Task: estimate the HSE06 hybrid DFT result for lithium silver aluminum oxide (Li₃AgAl₄O₈) (R3̄m, no. 166).
Answer: volume per atom 10.1 A^3/atom

Q: What does MACE-MPA-0 (machine-learned potential) give for ordered Sn₀.₅Si₀.₁₂₅Ge₀.₃₇₅ (R3m, no. 160) (uniaxially strained by +0.75% along [0001])?
A: The strain energy Es is 0.321 meV/atom and the uniaxial stress σ (positive in tension) is 0.479 GPa.

Q: What does r2SCAN meta-GGA give for Hf₂V₃Rh intermetallic (R3̄m, no. 166) (under biaxial strain of +1% in the (0001) plane)?
A: The DOS within ~0.2 eV of EF is 0.519 states/eV per atom, the strain energy Es is 2.387 meV/atom and the avg. in-plane stress (+ = tension) is 2.325 GPa.

Q: What does DFT (PBEsol) give for ordered Cd₀.₂Zn₀.₈S₀.₆Se₀.₄ (I4̄m2, no. 119)?
A: The hole conductivity effective mass (directional harmonic mean) is 0.309 mₑ, the modulus of rigidity (Hill average) is 27.61 GPa, the E_Hill is 73.22 GPa, the C11 is 115.2 GPa and the C12 is 35.21 GPa.

Task: estimate the MACE-MPA-0 (machine-learned potential) result for AsNi₂GaO₆ (R3, no. 146) (fixed SbNi₂GaO₆ cell).
Answer: C44 24.34 GPa, Poisson's ratio νH in the Hill approximation 0.344, isotropic aggregate VP 5.198 km s⁻¹, isotropic aggregate VS 2.535 km s⁻¹ and Debye temperature (elastic) 385.1 K

Q: What does r2SCAN meta-GGA give for Nb₃CoBi intermetallic (P2₁/m, no. 11)?
A: The DOS within ~0.2 eV of EF is 0.673 states/eV per atom.

Q: What does PET-OMAD-S (machine-learned potential) give for HfMoNb intermetallic (I4mm, no. 107) (remark: doubtful: the cell is unstable against strain in DFT)?
A: The modulus of rigidity (Hill average) is 35.98 GPa, the E_Hill is 99.39 GPa, the Poisson's ratio νH in the Hill approximation is 0.381, the isotropic aggregate VP is 4.053 km s⁻¹, the isotropic aggregate VS is 1.776 km s⁻¹ and the Debye temperature (elastic) is 228.5 K.

Task: estimate the rVV10 result for MoZrSe₂Te₂ (P2/m, no. 10) (remark: without LO-TO splitting).
Answer: highest optical phonon frequency at Γ 247 cm^-1

Q: What does r2SCAN meta-GGA give for Pb2Sn2MgCdS6 (C2)?
A: The computed Eg is 0.67 eV.

Task: estimate the CAM-B3LYP result for TaSrNO₂ (Ima2, no. 46) (under biaxial strain of -4.5% in the (001) plane).
Answer: computed Eg 4.56 eV
In experiments on unstrained TaSrNO2 (I4/mcm), the optical gap is 2.1 eV (powder, diffuse reflectance onset).

Q: What does r2SCAN meta-GGA give for Ru₂NiAl intermetallic (Fm3̄m, no. 225) (under biaxial strain of +0.5% in the (001) plane)?
A: The D_calc is 9.357 g/cm³, the nearest-neighbor distance averaged over all atoms is 2.550 angstrom, the minimum first-shell distance around Ni is 2.550 angstrom, the maximum first-shell bond length around nickel is 2.550 angstrom and the lattice strain Δd/d0 of the (001) planes is -0.637 %.

Task: estimate the r2SCAN meta-GGA result for CdHgZn2S3Se (Cm).
Answer: E_form -0.72 eV atom⁻¹

Task: estimate the M08-SO result for CuAlO2 (Pna21).
Answer: computed Eg 5.55 eV

Q: What does HSE06 hybrid DFT give for strontium scandium niobium oxide (Sr₂ScNbO₆) (Fm3̄m, no. 225)?
A: The volume per atom is 13.2 A^3/atom.

Task: estimate the MS-PBEl result for Pb₅Se₅S (C2/m, no. 12).
Answer: DOS within ~0.4 eV of EF 0.531 states/eV per atom

Task: estimate the SevenNet-l3i5 (machine-learned potential) result for KOH (R3m, no. 160).
Answer: volume per atom 15.8 A^3/atom
In the lab, KOH (P21/c) shows a volume of 14.04 Å³/atom (diffraction).

Q: What does MEAM (force field) give for CoPd₅ intermetallic (R32, no. 155) (under biaxial strain of -1% in the (0001) plane)?
A: The strain energy Es is 3.795 meV/atom and the avg. in-plane stress (+ = tension) is -4.506 GPa.

Q: What does SevenNet-l3i5 (machine-learned potential) give for Cu7Au (P-6m2)?
A: The C44 is 32.57 GPa, the Poisson's ratio νH in the Hill approximation is 0.404, the isotropic aggregate VP is 4.343 km s⁻¹, the isotropic aggregate VS is 1.747 km s⁻¹ and the Debye temperature (elastic) is 252.4 K.

Q: What does HSE12 give for ordered PbZnS₀.₅Se₁.₅ (P3m1, no. 156)?
A: The computed Eg is 1.61 eV.

Task: estimate the N12-SX result for Pt₇In intermetallic (Fm3̄m, no. 225).
Answer: computed Eg 0.00 eV

Task: estimate the PET-OMAD-S (machine-learned potential) result for lead cadmium tin sulfide (Pb₂Cd₃SnS₆) (P3m1, no. 156).
Answer: volume per atom 22.2 A^3/atom

Task: estimate the optPBE-vdW result for titanium aluminum nitride (Ti₄AlN₃) (P6₃/mmc, no. 194) (under biaxial strain of +3% in the (101̄0) plane).
Answer: volume per atom 12.0 A^3/atom
When unstrained Ti4AlN3 (P63/mmc) is measured, the volume is 11.33 Å³/atom (diffraction).

Task: estimate the r2SCAN meta-GGA result for MgFePd₆ intermetallic (Cmcm, no. 63).
Answer: DOS within ~0.4 eV of EF 0.743 states/eV per atom, spin polarization ratio near the Fermi energy -31.12 %, max. atomic spin moment ms 3.526 μB and total-energy difference E − E(ordered I4mm) 3.193 meV/atom

Task: estimate the DFT (PBEsol) result for ordered MgS₀.₅Se₀.₂₅Te₀.₂₅ (P3m1, no. 156).
Answer: volume per atom 25.8 A^3/atom

Q: What does DFT (PBEsol) give for CdBaH₄F₈ (F222, no. 22)?
A: The E_form is -2.27 eV atom⁻¹.

Task: estimate the PET-MAD-S 1.6 (machine-learned potential) result for ordered Zr₀.₅Ti₀.₅MoSi (Pmn2₁, no. 31).
Answer: min. optical phonon freq. at Γ (imag. as negative) 129.8 cm^-1

Task: estimate the HSE06 hybrid DFT result for tantalum niobium nitride (TaNb₂N₃) (R32, no. 155).
Answer: E_form -1.30 eV atom⁻¹

Q: What does BEEF-vdW give for iridium silicide (IrSi) (P2₁/c, no. 14)?
A: The DOS within ~0.2 eV of EF is 0.104 states/eV per atom.

Task: estimate the MS-PBEl result for ytterbium bromide (YbBr₂) (Pnnm, no. 58).
Answer: volume per atom 33.6 A^3/atom
As measured, YbBr2 (Pnnm) has a volume of 33.46 Å³/atom (diffraction).

Task: estimate the GFN1-xTB (tight binding) result for Pb5Zn2Se2Te5 (R3m).
Answer: volume per atom 27.4 A^3/atom

Q: What does TASK give for Ga₂CoSSe₃ (P1, no. 1) (remark: not the ground state; doubtful)?
A: The effective mass of electrons is 1.97 mₑ.

Q: What does HSE06 hybrid DFT give for Mn₄GeC₂As (P6̄m2, no. 187) (remark: doubtful)?
A: The volume per atom is 13.3 A^3/atom.